Calculated properties

Formula; Space group; Theory; Result; experiment
c-hafnium(IV) nitride; -; r²SCAN; "theoretical density 13.02 g/cm3; energy above the convex hull of competing phases 87 meV atom⁻¹; cohesive energy 7.25 eV/atom"; density = 13.06 g/cm³ (cubic (c-Hf3N4))
Rb₂CuAl₄Si₂; I4/mmm; r2SCAN+rVV10; "theoretical density 3.28 g/cm3; energy above the convex hull of competing phases 12 meV atom⁻¹; cohesive energy 3.52 eV/atom; DOS at the Fermi level 0.23 per eV per atom"; -
TiTeO₅; P2₁/c; r2SCAN+rVV10; "theoretical density 5.53 g/cm3; energy above the convex hull of competing phases 15 meV atom⁻¹; cohesive energy 5.11 eV/atom"; -
TaV₁₃S₂₆; P3̄; r²SCAN; "theoretical density 3.82 g/cm3; energy above the convex hull of competing phases 36 meV atom⁻¹; cohesive energy 4.72 eV/atom; DOS at the Fermi level 0.19 per eV per atom"; -
tantalum; Im3̄m; r2SCAN+rVV10; "theoretical density 16.80 g/cm3; cohesive energy 8.34 eV/atom; DOS at the Fermi level 1.211 per eV per atom"; density = 16600 kg/m³ (at STP), cohesive energy = 8.11 eV per atom (with the zero-point energy taken out)
WNi₆Sb; P3̄m1; r²SCAN; "theoretical density 11.29 g/cm3; energy above the convex hull of competing phases 89 meV atom⁻¹; cohesive energy 4.82 eV/atom; DOS at the Fermi level 0.90 per eV per atom"; -
Tl6HgMoP8O16F16; C2/m; r2SCAN+rVV10; "theoretical density 4.96 g/cm3; energy above the convex hull of competing phases 102 meV atom⁻¹; cohesive energy 4.50 eV/atom"; -
RaBaCuScO₃Te; P4/nmm; r2SCAN+rVV10; "theoretical density 6.99 g/cm3; energy above the convex hull of competing phases 32 meV atom⁻¹; cohesive energy 5.51 eV/atom"; -